Computed values

Q: What does GGA-PBE give for Sc2InGaN4 (No. 65)?
A: The shear modulus (Hill average) is 116.7 GPa, the Young's modulus (Hill average) is 287.3 GPa, the Poisson's ratio (Hill average) is 0.231, the longitudinal speed of sound in a polycrystal is 7.502 km/s and the transverse speed of sound in a polycrystal is 4.435 km/s.

Q: What does SevenNet-l3i5 (machine-learned potential) give for SrPbHf2O6 (No. 123)?
A: The shear modulus (Hill average) is 87.56 GPa, the Young's modulus (Hill average) is 223.1 GPa, the elastic constant C11 is 326.8 GPa, the elastic constant C12 is 82.63 GPa, the elastic constant C13 is 83.68 GPa and the elastic constant C33 is 326.8 GPa.

Task: estimate the PET-OMAD-S (machine-learned potential) result for cubic GeTe (Fm-3m).
Answer: shear modulus (Hill average) 31.52 GPa, Young's modulus (Hill average) 78.92 GPa, elastic constant C11 152.6 GPa, elastic constant C12 3.16 GPa and elastic constant C44 16.12 GPa
Measurements on GeTe (R3m) find a shear modulus of 23.4 GPa (ultrasonic pulse-echo time of flight). Measurements on GeTe (rhombohedral, R3m) find a Young's modulus of 58.5 GPa (ceramic, 300 K, derived from ultrasonic sound velocities).

Q: What does GGA-PBE give for cadmium sulphide (CdS) (No. 186) (using the CdSe cell parameters)?
A: The shear modulus (Hill average) is 18.06 GPa, the Young's modulus (Hill average) is 44.34 GPa, the elastic constant C11 is 53.02 GPa, the elastic constant C12 is 16.88 GPa and the elastic constant C13 is 12.03 GPa.
In the lab, unstrained CdS (P63mc) shows a Young's modulus of 42 GPa. In the lab, unstrained CdS (hexagonal (6mm), P63mc) shows a C13 of 46.4 GPa (single crystal). In the lab, unstrained CdS (hexagonal, P63mc) shows a shear modulus of 15 GPa (293 K, polycrystal average from single-crystal data), a C11 of 85.65 GPa (single crystal, constant electric field) and a C12 of 58.1 GPa (single crystal, constant electric field).

Task: estimate the SevenNet-l3i5 (machine-learned potential) result for WMnO4 (No. 65).
Answer: shear modulus (Hill average) 62.52 GPa and Young's modulus (Hill average) 161.6 GPa

Task: estimate the MACE-MPA-0 (machine-learned potential) result for W4MoN5 (P-6m2).
Answer: shear modulus (Hill average) 211.1 GPa, Young's modulus (Hill average) 551.6 GPa, elastic constant C11 759.9 GPa, elastic constant C12 392.1 GPa, elastic constant C13 257.6 GPa and elastic constant C33 952.5 GPa

Task: estimate the LDA result for Ti2N2IBr (No. 25) (remark: doubtful).
Answer: shear modulus (Hill average) 41.74 GPa, Young's modulus (Hill average) 102.4 GPa and Poisson's ratio (Hill average) 0.226

Task: estimate the PET-MAD-S 1.6 (machine-learned potential) result for WMoSe6 (P4/mmm).
Answer: shear modulus (Hill average) 25.07 GPa, Young's modulus (Hill average) 67.76 GPa, elastic constant C11 109.9 GPa, elastic constant C12 92.60 GPa, elastic constant C13 26.19 GPa and elastic constant C33 174.1 GPa

Q: What does MACE-MPA-0 (machine-learned potential) give for SnSi5 (No. 156)?
A: The shear modulus (Hill average) is 35.64 GPa, the Young's modulus (Hill average) is 92.51 GPa, the elastic constant C11 is 127.2 GPa, the elastic constant C12 is 50.90 GPa, the elastic constant C13 is 45.57 GPa and the elastic constant C33 is 148.8 GPa.

Q: What does PET-OMAD-S (machine-learned potential) give for defect chalcopyrite cadmium gallium selenide?
A: The shear modulus (Hill average) is 19.88 GPa, the Young's modulus (Hill average) is 50.27 GPa, the elastic constant C11 is 52.19 GPa, the elastic constant C12 is 22.49 GPa, the elastic constant C13 is 29.56 GPa and the elastic constant C33 is 53.08 GPa.

Task: estimate the PET-MAD-S 1.6+D3(BJ) (machine-learned potential) result for HgBe3S2Se2 (Pmm2).
Answer: shear modulus (Hill average) 39.38 GPa, Young's modulus (Hill average) 101.2 GPa, Poisson's ratio (Hill average) 0.285, longitudinal speed of sound in a polycrystal 5.025 km/s, transverse speed of sound in a polycrystal 2.757 km/s and elastic Debye temperature 349.1 K

Q: What does PET-OMat-S (machine-learned potential) give for Mg3CdGe2Si2N8 (No. 1)?
A: The shear modulus (Hill average) is 91.94 GPa, the Young's modulus (Hill average) is 230.0 GPa, the Poisson's ratio (Hill average) is 0.251, the longitudinal speed of sound in a polycrystal is 7.942 km/s, the transverse speed of sound in a polycrystal is 4.581 km/s and the elastic Debye temperature is 664.8 K.

Q: What does MACE-MPA-0 (machine-learned potential) give for Ni2SSe (No. 187)?
A: The shear modulus (Hill average) is 11.81 GPa, the Young's modulus (Hill average) is 34.30 GPa, the elastic constant C11 is 142.7 GPa, the elastic constant C12 is 105.6 GPa, the elastic constant C13 is 97.26 GPa and the elastic constant C33 is 193.7 GPa.

Q: What does EAM (force field) give for NiCu2Al (No. 216)?
A: The shear modulus (Hill average) is 28.17 GPa, the Young's modulus (Hill average) is 77.86 GPa, the elastic constant C11 is 115.9 GPa, the elastic constant C12 is 106.7 GPa, the elastic constant C44 is 73.27 GPa and the Poisson's ratio (Hill average) is 0.382.

Q: What does r²SCAN give for diamond cubic silicon?
A: The shear modulus (Hill average) is 68.77 GPa, the Young's modulus (Hill average) is 166.9 GPa, the energy relative to the Cmcm structure is -110.7 meV/atom, the Poisson's ratio (Hill average) is 0.213 and the Vickers hardness (empirical estimate) is 10.38 GPa.
In experiments on Si (Fd-3m), the shear modulus is 64.5 GPa, the Young's modulus is 165 GPa (bulk), the Poisson's ratio is 0.22 (diamond, single crystal) and the Vickers hardness is 11.7 GPa (175 g load).

Task: estimate the PET-MAD-S 1.6+D3(BJ) (machine-learned potential) result for Hf3Si3N8 (No. 174).
Answer: shear modulus (Hill average) 47.15 GPa, Young's modulus (Hill average) 127.4 GPa, elastic constant C11 198.7 GPa, elastic constant C12 131.2 GPa, elastic constant C13 76.59 GPa and elastic constant C33 328.0 GPa